{"formula": "AlGdPd", "sg": "P-62m, No. 189", "xc": "DFT (r2SCAN)", "atomic volume [A^3/atom]": 20.2}
{"formula": "CsF6FeMgRb", "sg": "I-4m2, No. 119", "xc": "DFT (r2SCAN)", "formation energy per atom [eV atom⁻¹]": -3.07}
{"formula": "Ba2P2Sr2Te", "sg": "R-3m, No. 166", "xc": "hybrid DFT (HSE06)", "theoretical minimum direct band gap [eV]": 2.15}
{"formula": "CaF6Ti", "sg": "R-3, No. 148", "xc": "DFT (r2SCAN)", "atomic volume [A^3/atom]": 17.0, "lab value": "CaF6Ti (R-3m): volume 16.99 Å³/atom (diffraction)"}
{"formula": "F3La3O3Sb", "sg": "R-3m, No. 166", "xc": "hybrid DFT (HSE06)", "theoretical minimum direct band gap [eV]": 2.43}
{"formula": "CaLa2VO6", "sg": "P21/c", "case": "double counting: following, kelvin: 600", "xc": "PBEsol+DMFT at 600 K", "magnetic-ion share of the DOS at whichever edge of that gap has the smaller share [%]": 79}
{"formula": "MnV2O3(OH)3", "sg": "P1", "xc": "r2SCAN+U+rVV10", "formation energy per atom [eV atom⁻¹]": -1.88}
{"formula": "O6Pb2TcV", "sg": "P4/mbm, No. 127", "xc": "r2SCAN linear response, Monte Carlo", "AFM transition temperature T_N from linear-response Jij [K]": 557}
{"formula": "BaCuF7Fe", "sg": "Imma, No. 74", "xc": "DFT (PBE)", "net spin moment [Bohr magnetons per atom]": 0.40}
{"formula": "As2GdY2", "sg": "R-3m, No. 166", "xc": "DFT (r2SCAN)", "net spin moment [Bohr magnetons per atom]": 0.00}
{"formula": "BInMg2O5", "sg": "Cmc2_1, No. 36", "xc": "DFT (r2SCAN)", "bulk elastic modulus [GPa]": 152}
{"formula": "Ag3BrTe", "sg": "R3, No. 146", "xc": "r2SCAN+rVV10", "atomic volume [A^3/atom]": 24.7}
{"formula": "NaVN2", "sg": "Pna21", "xc": "DFT (r2SCAN)", "density ρ [g/cm^3]": 3.14, "E_hull (compound itself excluded from the hull) [meV per atom]": -63, "cohesive energy [eV atom⁻¹]": 4.75}
{"formula": "SmRu3", "sg": "Pm-3m", "xc": "DFT (PBE)", "atomic volume [A^3/atom]": 17.0}
{"formula": "LiBePO4", "sg": "I-4", "xc": "G₀W₀@r2SCAN", "minimum over k of Ec(k) − Ev(k) in r2SCAN-based G0W0 [eV]": 10.89, "lowest direct bandgap relative to the fundamental bandgap (one-shot GW from r2SCAN) [eV]": 0.50}
{"formula": "D023 Al3Zr", "sg": "I4/mmm, No. 139", "xc": "DFT (PBE)", "formation energy per atom [eV atom⁻¹]": -0.49, "lab value": "formation enthalpy -196 kJ/mol (Knudsen effusion)"}